Formula; Space group; System; Method; Result; experiment
perovskite ZnKF3; -; -; DFT (r2SCAN); "isotropic average of the lattice thermal conductivity tensor at 300 K 3.287 W/(m K); κ_l,avg (300 K, no isotope scattering) 3.298 W/(m K)"; thermal conductivity 5.5 W/(m K) (295 K)
MgCd2STe2; Imm2; -; PET-MAD-S 1.6 (machine-learned potential); "isotropic average of the lattice thermal conductivity tensor at 300 K 4.354 W/(m K); κ_l,avg (300 K, no isotope scattering) 4.445 W/(m K)"; -
ZnMg2O3; P4/nmm; +3% uniaxial strain along [100]; DFT (r2SCAN); "isotropic average of the lattice thermal conductivity tensor at 300 K 12.01 W/(m K); phonon thermal conductivity κ_ph in the plane normal to c at 300 K 13.39 W/(m K); c-axis component of the lattice thermal conductivity tensor at 300 K 9.245 W/(m K); κ_l,avg (300 K, no isotope scattering) 12.26 W/(m K)"; -
BeNaAs; P6_3/mmc; -; PET-OMat-S+D3(BJ) (machine-learned potential); "isotropic average of the lattice thermal conductivity tensor at 300 K 11.88 W/(m K); phonon thermal conductivity κ_ph in the plane normal to c at 300 K 16.23 W/(m K); c-axis component of the lattice thermal conductivity tensor at 300 K 3.185 W/(m K); κ_l,avg (300 K, no isotope scattering) 11.88 W/(m K)"; -